According to LDA, L12 Fe3Pt in Pm-3m has a D(E) averaged from about 0.4 eV below to about 0.4 eV above E_F of 1.581 states/eV per atom, a near-E_F spin polarization of -1.30 % and a largest local magnetic moment (spin contribution) of 2.349 μB. As measured, it has an ordered moment of 2.7 μB (for Fe).
According to r2SCAN+SOC, P_Pb in B1 PbSe (1 in 16) has a substitutional energy of 2.07 eV.
According to HSE06, Vac_N^0 (next to 4 B) in tetragonal AlBN2 in P-4m2 (32-atom cell) has a theoretical widest gap in the density of states around E_F of 1.222 eV and a theoretical gap between the highest occupied and lowest unoccupied levels of 0.000 eV.
At the r2SCAN-L level, tetragonal Ba2Al2P2O in I4/mmm shows a D(E) averaged from about 0.4 eV below to about 0.4 eV above E_F of 0.379 states/eV per atom.
At the PBEsol level, As_Se (site 2 of 2) in triclinic ZnIn2S2Se2 in P1 (1 in 10) shows a cell spin magnetic moment of 1 μB and a largest local magnetic moment (spin contribution) of 0.341 μB.
At the PBEsol level, a (110)-oriented surface of tetragonal NiCu3 in P4/mmm (7.1 Å film) shows a D(E) averaged from about 0.2 eV below to about 0.2 eV above E_F of 0.667 states/eV per atom.
According to r2SCAN+rVV10, an ultrathin sheet of rhombohedral Mn3PtS8 in R-3m (2 layers) has a mean nearest-neighbor separation of 2.348 angstrom, a height difference Δz between the highest and lowest atoms of 8.373 angstrom and an average layer spacing d_avg of 5.746 angstrom.
According to r2SCAN, a (010)-oriented surface of monoclinic K2HSBr in P2_1/m (7.2 Å film) has an electron affinity χ of 1.34 eV.
According to r2SCAN, ζ′-Au5Sn has a lattice parameter a of 5.114 angstrom and a c-axis lattice parameter of 14.62 angstrom. Measurements on Au5Sn (R32) find a = 5.092, c = 14.333 Å (diffraction).
According to r2SCAN+rVV10, a (110)-oriented surface of orthorhombic Hf4O in Fdd2 (14.9 Å film) (remark: doubtful: it includes the strain energy of another functional's geometry) has a surface energy per unit area of 2.54 J m⁻².
At the DD-r2SCANH level, monoclinic Te4Bi3AsCl4 in Cm shows a theoretical energy band gap of 1.62 eV.
According to HSE06, an ultrathin sheet of AsSeCl has an ionisation energy of 6.34 eV.